Calculated properties

As measured, HgS (P3221) has a band gap of 2.0 eV (hexagonal, 300 K). Within HSE06, cinnabar (HgS) is found to have a calculated energy band gap of 2.21 eV.

In2GeSe in I-42d was studied in HSE06, where its calculated energy band gap equals 0.39 eV.

ordered In1.5Al0.5O3 in Ia-3 was studied in HSE06, where its calculated energy band gap equals 3.14 eV.

ordered Mg0.2Zn0.8Te in I-4 was studied in HSE06, where its calculated energy band gap equals 2.36 eV.

the manganese iron tantalum oxide Mn2FeTaO6 in R3 was studied in r2SCAN+U, where its calculated energy band gap equals 2.04 eV.

HfSn intermetallic in P2_13 was studied in PBEsol, where its calculated energy band gap equals 0.00 eV.

Ni2PdSi in Cmcm was studied in r²SCAN, where its calculated energy band gap equals 0.00 eV.

SrIrSn2 intermetallic in Cmcm (non-spin-polarized) was studied in r2SCAN+rVV10, where its calculated energy band gap equals 0.00 eV.

Within r²SCAN, Hf2PdSb3 in P-4m2 is found to have a calculated energy band gap of 0.00 eV.

Mg3TeSe2 in Cc was studied in r²SCAN, where its calculated energy band gap equals 2.97 eV.

Within HSE06, Cr2TeO6 in P42/mnm is found to have a calculated energy band gap of 3.46 eV.

HgCu2SiS4 in Pmn2_1 was studied in HSE06, where its calculated energy band gap equals 1.64 eV.

the yttrium zirconium oxide Y2ZrO5 in Pnma was studied in G0W0 with spin-orbit coupling, where its calculated energy band gap equals 5.21 eV.

Within HSE06, calcium ferrite-type Al2MgO4 in Pnma is found to have a calculated energy band gap of 7.14 eV.

Within r²SCAN, Sr2Pd3Sn5 intermetallic in Ibam is found to have a calculated energy band gap of 0.00 eV.

Experimentally, SrZn2Sb2 (P-3m1) has a band gap of 0.27 eV (polycrystal, thermal gap from the Seebeck maximum). Within PBEsol, the strontium zinc antimonide SrZn2Sb2 in P-3m1 is found to have a calculated energy band gap of 0.00 eV.

As measured, LiTaO3 (R3c) has a band gap of 4.7 eV. ferroelectric LiTaO3 in R3c was studied in HSE06, where its calculated energy band gap equals 5.38 eV.

Measurements on TiZnO3 (R-3) find a band gap of 3.06 eV. ilmenite-type TiZnO3 in R-3 was studied in HSE06+D3, where its calculated energy band gap equals 4.89 eV.

LaSnSbO6 in P312 was studied in an optimally tuned hybrid with spin-orbit coupling, where its calculated energy band gap equals 5.90 eV.

When CdAs2 (I4122) is measured, the band gap is 1.0 eV (298 K). Within GW (G0W0 from r2SCAN), the cadmium arsenide CdAs2 in I4_122 (start: r²SCAN) is found to have a calculated energy band gap of 0.84 eV.

the aluminum titanium oxide AlTi2O5 in Cmc2_1 was studied in r2SCANh, where its calculated energy band gap equals 1.05 eV.

Within TASK, ordered Cd0.8Zn0.2S in R3m is found to have a calculated energy band gap of 2.71 eV.

Within HSE06, SbO5P in C2/c is found to have a calculated energy band gap of 4.84 eV.

Within HSE06+D3, Sn2TeI2 in R-3m is found to have a calculated energy band gap of 1.13 eV.

Within HSE06, GaAl7O12 in R-3 is found to have a calculated energy band gap of 7.41 eV.

the holmium tantalum oxide Ho6TaO12 in R-3 was studied in HSE06 (remark: 4f levels left out), where its calculated energy band gap equals 1.62 eV.

C4N4Te in P2_12_12_1 was studied in HSE06, where its calculated energy band gap equals 2.64 eV.

NbCu3Te2Se2 in Cmm2 was studied in HSE06, where its calculated energy band gap equals 1.65 eV.

Experimentally, Ag2BiO3 (Pnn2) has a band gap of 1.25 eV (orthorhombic Pnn2, ceramic, spectroscopic ellipsometry). Within HSE06, the silver bismuth oxide Ag2BiO3 in Pnn2 is found to have a calculated energy band gap of 1.58 eV.

HgCu2SiSe4 in I-42m was studied in HSE06, where its calculated energy band gap equals 0.95 eV.

P2Te3 in R-3m was studied in HSE06, where its calculated energy band gap equals 0.17 eV.

As measured, SrGa2Te4 (I4/mcm) has a band gap of 0.93 eV (powder, 295 K, diffuse reflectance). Within G0W0 with spin-orbit coupling, the strontium gallium telluride SrGa2Te4 in Cccm is found to have a calculated energy band gap of 1.23 eV.